{"formula": "Zr3GeO8", "sg": "P-43m", "case": "on the lattice of Zr3SnO8", "xc": "HSE06", "theoretical electronic band gap [eV]": 5.5}
{"formula": "cotunnite HfO₂", "xc": "TM", "theoretical electronic band gap [eV]": 3.3, "observed": "HfO2 (monoclinic, P21/c): band gap = 5.7 eV"}
{"formula": "Al₃Ru", "sg": "P4/nmm", "xc": "r²SCAN-L", "theoretical electronic band gap [eV]": 0.0}
{"formula": "rock-salt LaN", "xc": "GW (G0W0 from HSE06)", "theoretical electronic band gap [eV]": 0.5}
{"formula": "Ir₂Mo", "sg": "Cmcm", "xc": "HSE06", "theoretical electronic band gap [eV]": 0.0}
{"formula": "CrB₂", "sg": "R3̄m", "xc": "PBEsol+DMFT", "theoretical electronic band gap [eV]": 0.0, "observed": "CrB2 (P6/mmm): band gap = 0 eV (a metal, no gap)"}
{"formula": "CaCu₂GeS₂Te₂", "sg": "Fmm2", "xc": "r2SCAN", "theoretical electronic band gap [eV]": 1.2}
{"formula": "AlCuRh₂", "sg": "I4/mmm", "case": "in the Pt₂CuAl lattice", "xc": "HSE06", "theoretical electronic band gap [eV]": 0.0}
{"formula": "TaLaSr₂Se₆", "sg": "R3̄", "case": "in the Ba₂LaTaSe₆ lattice", "xc": "HSE06", "theoretical electronic band gap [eV]": 1.4}
{"formula": "ordered Ge₀.₂₅Si₀.₇₅O₂", "sg": "Cmmm", "xc": "DD-r²SCANH", "theoretical electronic band gap [eV]": 7.7}
{"formula": "AsTeS₂", "sg": "P1", "xc": "HISS", "theoretical electronic band gap [eV]": 1.4}
{"formula": "CdNa₂SiSe₄", "sg": "I4̄", "xc": "HSE06", "theoretical electronic band gap [eV]": 3.0}
{"formula": "Mg₇SrO₈", "sg": "P3m1", "xc": "HSE06", "theoretical electronic band gap [eV]": 4.5}
{"formula": "PbCd3S2Te2", "sg": "P3m1", "xc": "HSE06", "theoretical electronic band gap [eV]": 1.1}
{"formula": "Au5Cd", "sg": "P-62m", "xc": "HSE06", "theoretical electronic band gap [eV]": 0.0}
{"formula": "S", "sg": "C222₁", "xc": "Hartree-Fock", "theoretical electronic band gap [eV]": 9.5, "observed": "S (orthorhombic, Fddd): band gap = 2.6 eV"}
{"formula": "ZnSnSe₂", "sg": "P6₃mc", "case": "in the SnZnS₂ lattice", "xc": "rVV10", "theoretical electronic band gap [eV]": 0.0}
{"formula": "CoIrMoW", "sg": "Pmmm", "case": "(001) in-plane biaxial strain of +2.4%, no out-of-plane cell relaxation", "xc": "HSE06", "theoretical electronic band gap [eV]": 0.0}
{"formula": "hexagonal diamond Si", "sg": "P6₃/mmc", "xc": "HSE12", "theoretical electronic band gap [eV]": 1.2, "observed": "band gap = 1.2 eV (4-layer polytype, optical transmission)"}
{"formula": "SiC", "sg": "Pnnm", "case": "at 3 GPa", "xc": "GFN1-xTB (tight binding)", "theoretical electronic band gap [eV]": 0.8, "observed": "SiC (α, P63mc) at ambient pressure: band gap = 3.03 eV (0 K, indirect)"}
{"formula": "GaRb₄Br₅", "sg": "I4", "xc": "LAK", "theoretical electronic band gap [eV]": 4.0}
{"formula": "ordered Na₀.₅Li₁.₅Te", "sg": "P4̄m2", "xc": "rMGGAC", "theoretical electronic band gap [eV]": 3.5}
{"formula": "γ-GaSe", "sg": "R3m", "xc": "HSE06+D3", "theoretical electronic band gap [eV]": 1.9, "observed": "band gap = 2.0 eV"}
{"formula": "K2PbSTe", "sg": "P21/m", "case": "+2.4% shear strain between [100] and [010]", "xc": "r2SCAN", "theoretical electronic band gap [eV]": 1.4}
{"formula": "ScLiSSe", "sg": "Cc", "xc": "HSE06", "theoretical electronic band gap [eV]": 3.3}
{"formula": "Cu₃Ni₂Zn", "sg": "P6/mmm", "xc": "AM05", "theoretical electronic band gap [eV]": 0.0}
{"formula": "PdCu₂Ir₂", "sg": "R3̄m", "xc": "r²SCAN+SOC", "theoretical electronic band gap [eV]": 0.0}
{"formula": "Hf₃Ba₂S₈", "sg": "C2/m", "xc": "r2SCAN", "theoretical electronic band gap [eV]": 2.0}
{"formula": "vacancy-ordered double perovskite SnCs₂Br₆", "xc": "DD-r²SCANH", "theoretical electronic band gap [eV]": 3.9}
{"formula": "wurtzite BP", "xc": "r²SCANh", "theoretical electronic band gap [eV]": 1.7, "observed": "BP (zincblende, F-43m): band gap = 2.1 eV (300 K)"}
{"formula": "ordered MgS₀.₅Se₀.₅", "sg": "I4̄2d", "xc": "GW (G0W0 from r²SCAN)", "theoretical electronic band gap [eV]": 4.8}
{"formula": "CdRb₂GeS₄", "sg": "I4̄", "xc": "SCAN", "theoretical electronic band gap [eV]": 2.6}